According to rev-vdW-DF2, SrGe₂P₂ (R-3m) (ε_[0001] = +0.75%, uniaxial) has a V/N of 22.4 Å3/atom.
According to LDA, SrMnNiAs₂ (I-4m2) (remark: doubtful) has a V/N of 17.3 Å3/atom.
According to r²SCAN, Cd2Mg2SeTe3 (P3m1) has a V/N of 32.7 Å3/atom.
At the PBEsol level, Ag₅SbTe₄ (C2/m) shows a V/N of 24.6 Å3/atom.
At the SevenNet-0 (machine-learned potential) level, Tl₂AsBi (I-42d) shows a V/N of 37.6 Å3/atom.
According to PET-MAD-S 1.6+D3(BJ) (machine-learned potential), C₇H₅ClO₂ (P2₁) has a V/N of 10.4 Å3/atom. Experiment gives it a volume of 11.10 Å³/atom (298 K, diffraction).
At the vdW-DF2 level, Co₅CuAl₄ (P4/mmm) (pressure: 2.5 GPa) (remark: doubtful) shows a V/N of 11.9 Å3/atom.
At the PBEsol level, SrCuPb (P63/mmc) shows a V/N of 26.2 Å3/atom.
At the HSE06 level, HfTaW₂Ge₂ (P4mm) shows a V/N of 16.8 Å3/atom.
According to PET-OMat-S (machine-learned potential), Mg₂HfZrRh₂Ga₂ (P-4m2) has a V/N of 17.4 Å3/atom.
At the BEEF-vdW level, Sr₄PdCu₃ (Pmm2) shows a V/N of 29.2 Å3/atom.
At the PBEsol level, CdV₂O₄ (Cmcm) (remark: not the ground state) shows a V/N of 9.9 Å3/atom. When CdV2O4 (Fd-3m) is measured, the volume is 11.74 Å³/atom (diffraction).
At the PET-OMat-S (machine-learned potential) level, MnNi (Cmmm) shows a V/N of 11.4 Å3/atom. Measurements on MnNi (P4/mmm) find a volume of 11.89 Å³/atom (diffraction).
At the r²SCAN level, Cd₄SeSTe₂ (Aem2) shows a V/N of 30.9 Å3/atom.
According to PBEsol, CaAg₆Ge₂ (P4/mmm) ((001) plane strained biaxially by -1%) has a V/N of 18.3 Å3/atom.
At the SevenNet-l3i5+D3(BJ) (machine-learned potential) level, Xe (xenon) (P6₃/mmc) shows a V/N of 62.4 Å3/atom.